Crystal & Space group & Case & Functional & Computed band gap E$_{g}$ [eV] & experiment \\
\hline
L12 Ni$_{3}$Pt & - & -2% biaxial strain in the (110) plane & MGGAC & 0.00 & - \\
rhombohedral Sn$_{3}$ZrS$_{7}$Se & R3m & - & MGGAC & 1.37 & - \\
rhombohedral Zr$_{3}$N & R$\bar{3}$c & - & LDA & 0.00 & - \\
HfZr2VN4 & Pmmm & on the lattice of HfZr2NbN4 & r²SCAN & 0.00 & - \\
tetragonal Pt$_{3}$Pd$_{3}$La$_{4}$Y$_{2}$ & I4/mmm & on the lattice of Ca2La4Pd3Pt3 & r²SCAN+SOC & 0.00 & - \\
monoclinic WMgS$_{4}$ & C2/c & - & evGW0@r²SCAN & 1.69 & - \\
Sc2GeSe & R-3m & +1.12% shear strain between [0001] and [1-100] & HISS & 0.00 & - \\
tetragonal MnCdP & P4/nmm & - & r²SCAN+rVV10 & 0.00 & - \\
YAgSe2 & P2/m & on the lattice of YAgS2 & TASK & 1.65 & - \\
SrAu2Si2 & I4/mmm & on the lattice of LaAu2Si2 & HSE & 0.00 & - \\
GaAl4PN4 & P1 & - & TPSSh & 2.87 & - \\
tetragonal GaLiS$_{2}$ & I$\bar{4}$2d & - & HSE & 4.26 & GaLiS2 (orthorhombic Pna21): band gap = 4.15 eV (single crystal, optical absorption) \\
ScPS2 & Cm & - & MGGAC & 1.63 & - \\
Rb2AsI5 & I4mm & - & LDA & 1.74 & - \\
rhombohedral AuGePSe & R3m & - & HSE12s & 0.00 & - \\
Zr3Ti3Al2Si & P-62m & - & HSE & 0.00 & - \\
trigonal Al$_{5}$InN$_{6}$ & P31m & - & LDA & 3.09 & - \\
tetragonal Sc$_{2}$GeS & I$\bar{4}$2d & - & BEEF-vdW & 0.43 & - \\
orthorhombic TaC & Cmcm & on the lattice of TaB & AM05 & 0.00 & - \\
thortveitite-type In$_{2}$Si$_{2}$O$_{7}$ & - & - & optB86b-vdW & 2.82 & - \\
Cu2GaBTe4 & I-4 & +0.5% uniaxial strain along [100] & HSE & 1.56 & - \\
tetragonal PtFeSrP$_{2}$ & I$\bar{4}$m2 & - & HSE & 0.00 & - \\
orthorhombic MgCaSrPSb & Cmc2$_{1}$ & - & GGA-PBEsol & 0.80 & - \\
orthorhombic AlAgS$_{2}$ & Pna2$_{1}$ & - & GW (G₀W₀@r²SCAN) & 3.47 & AlAgS2 (I-42d): band gap = 3.19 eV (single crystal, 300 K, thermoreflectance) \\
orthorhombic ordered In$_{0.2}$Ga$_{0.8}$As$_{0.4}$Sb$_{0.6}$ & Imm2 & - & PBEsol+D3(BJ) & 0.00 & - \\
tetragonal LuGeS & P4/nmm & - & rev-vdW-DF2+U+SOC & 0.00 & - \\
trigonal ordered Ba$_{0.5}$Ca$_{0.5}$CuSi & P$\bar{3}$m1 & - & GGA-PBEsol & 0.00 & - \\
monoclinic AlNb & C2/m & - & r²SCAN & 0.00 & - \\
rhombohedral BiCsS$_{2}$ & R3m & - & HSE & 1.84 & BiCsS2 (β, CsSbS2 type, P21/c): band gap = 1.43 eV \\
monoclinic HfMg$_{2}$O$_{4}$ & C2/m & - & r²SCAN & 4.42 & - \\
rhombohedral AlBiO$_{3}$ & - & - & HSE & 4.23 & - \\
ZrNH & F-43m & - & B1WC & 2.72 & - \\